First-principles data

| compound | symmetry | case | method | remark | result | measured |
|---|---|---|---|---|---|---|
| NbCuO₃ | C2/m | +1% equibiaxial strain in (001) | HSE06 | - | softest optical mode frequency at q = 0 (negative if unstable) 39.67 cm⁻¹ | - |
| YPd2Al | P63/mmc | - | r2SCAN | - | length of lattice vector a 4.344 angstrom; unit-cell parameter c 9.157 angstrom; ρ_calc 7.294 g/cm^3; nearest-neighbor distance averaged over all atoms 2.696 angstrom | a = 4.339, c = 9.105 Å (single crystal, single-crystal X-ray diffraction) |
| AlInPAs | Pmm2 | - | M06-SX | - | calculated minimum direct band gap 1.971 eV | - |
| WTa₅ | Cmmm | - | EAM (force field) | - | mean atomic volume 17.6 Å^3/atom | - |
| Ga₂Ti₃Hf | P3̄m1 | - | PBEsol+SOC | - | calculated electronic band gap 0.00 eV | - |
| PNO | Cc | +3% (001) biaxial strain, out-of-plane dimension fixed | HSE06+BSE | - | lowest direct exciton binding energy 1.485 eV; photon energy of the first optically allowed exciton resonance 5.717 eV; refractive index at λ = 589 nm from the Bethe–Salpeter equation 1.854 | - |
| BaRaSe2 | Pmmn | 2 + 2 superlattice | r2SCAN | - | mean nearest-neighbour (NN) distance of barium for a coordination number of 6 3.347 angstrom | - |
| Ni₇Fe | Fm3̄m | lattice parameters set to FePd₇ values | HSE06 | - | density of states within about 0.2 eV of the Fermi energy 0.548 states/eV per atom; spin polarisation in the vicinity of the Fermi level -47.79 %; maximum atom-resolved spin moment 3.577 Bohr magnetons | - |
| IrY₂Si | Amm2 | under uniaxial strain of +1% in the [001] direction | HSE06 | - | density of states within about 0.2 eV of the Fermi energy 0.477 states/eV per atom; mean magnitude of the group velocity on the Fermi surface 3.833 10⁵ m/s; strain-induced change in total energy 0.570 meV/atom; σ (uniaxial, tension positive) 0.808 GPa | - |
| LuSc3B8 | P6/mmm | - | HISS | - | bulk elastic modulus 203 GPa | - |
| ZnRb₂SiTe₄ | I4̄2m | - | PET-OMAD-S (machine-learned potential) | - | GH 11.48 GPa; E_VRH 28.75 GPa; elastic modulus C11 33.23 GPa; elastic modulus C12 12.16 GPa; elastic modulus C13 8.00 GPa; elastic modulus C33 53.52 GPa | - |
| BiRuZrLi | F4̄3m | - | PBEsol | without LO-TO splitting | ω_max(Γ) 364 cm⁻¹ | - |
| Tl₂Ba₂O₅ | Ima2 | +1.2% equibiaxial strain in (001) | PET-MAD-S 1.6 (machine-learned potential) | - | strain-induced change in total energy 2.209 meV/atom; mean in-plane stress σ∥ (positive = tensile) 1.597 GPa | - |
| Al₄Ti₂Ta | I4/mmm | - | PBEsol | - | elastic modulus C33 201.3 GPa; elastic modulus C44 79.44 GPa; Poisson's ratio (Voigt–Reuss–Hill average) 0.248; polycrystalline longitudinal sound velocity 6.413 km s⁻¹; S-wave velocity of the polycrystalline material 3.710 km s⁻¹; Debye temperature from elastic constants 486.7 K | - |
| Cd₂Sn₂As₂BiSb | C2 | P = 2 GPa | HSE06 | - | calculated electronic band gap 0.18 eV | - |
| HgPbSSe | P6₃mc | P = 1 GPa | r²SCAN+rVV10 | without LO-TO splitting | ω_max(Γ) 219 cm⁻¹ | - |
| Al₂BAs₃ | P3m1 | P = 3 GPa | HSE06 | - | calculated electronic band gap 1.34 eV | - |
| Ti₂Ge | I4/mcm | lattice parameters set to Hf₂Ge values | HSE06 | - | softest optical mode frequency at q = 0 (negative if unstable) -82.92 cm⁻¹ | - |
| KRb3I4Br2Cl2 | P1 | - | r2SCAN | - | S-wave velocity of the polycrystalline material 1.079 km s⁻¹; Debye temperature from elastic constants 102.9 K | - |
| Al₃In₄P₆As | Cm | - | r2SCAN | - | reciprocal of the direction-averaged inverse hole effective mass 0.267 m_e | - |
| AuFe | P4/nmm | - | AM05 | doubtful: it includes the strain energy of another functional's geometry | formation energy per atom 0.11 eV/atom | - |
| Ca₂KRbP₂ | P4mm | - | rSCAN | - | conduction-band effective mass 0.31 m_e | - |
| Pd2AuIn | P4/mmm | - | PBEsol | - | Debye temperature from elastic constants 284.5 K | - |
| PtRb₂S₂ | Immm | - | SevenNet-l3i5 (machine-learned potential) | - | mean atomic volume 27.3 Å^3/atom | volume 26.33 Å³/atom (diffraction) |
| Rb₂Mg₂SbBi | P4mm | - | PET-OMat-S (machine-learned potential) | - | bulk elastic modulus 18 GPa | - |
| V₂TiZrN₂ | Pm | - | PBEsol | - | density of states within about 0.2 eV of the Fermi energy 0.578 states/eV per atom; GH 110.8 GPa; E_VRH 284.6 GPa; direction-averaged Drude plasma frequency 2.618 eV; direction-averaged ρλ 17.72 10⁻¹⁶ Ω m²; Poisson's ratio (Voigt–Reuss–Hill average) 0.285 | - |
| Mg3Cd3Se2Te4 | P3m1 | - | MACE-MPA-0 (machine-learned potential) | - | mean atomic volume 33.2 Å^3/atom | - |
| Ga₃AlMg₂O₈ | Cm | - | MACE-MPA-0+D3(BJ) (machine-learned potential) | - | formation energy per atom -2.50 eV/atom | - |
| NbZr3C2N2 | Cmmm | - | r2SCAN | - | density of states within about 0.2 eV of the Fermi energy 0.311 states/eV per atom | - |
| TiSi₂C₃ | I4̄m2 | under uniaxial strain of +1.5% in the [001] direction | PBEsol on HSE06 bands with spin–orbit coupling | - | 300 K electron mobility averaged over x, y and z 77.47 cm²/Vs; electron mobility along the stress direction at room temperature 9.047 cm²/Vs; average electron mobility perpendicular to the stress at room temperature 111.7 cm²/Vs | - |
| Al₃InP₂Sb₂ | R3m | - | PBEsol | - | bulk elastic modulus 62 GPa | - |
| Bi₃AsS₃Te₃ | Pm | lattice parameters set to Bi₃SbS₃Te₃ values | r²SCAN+D3(BJ) | without LO-TO splitting | ω_max(Γ) 230 cm⁻¹ | - |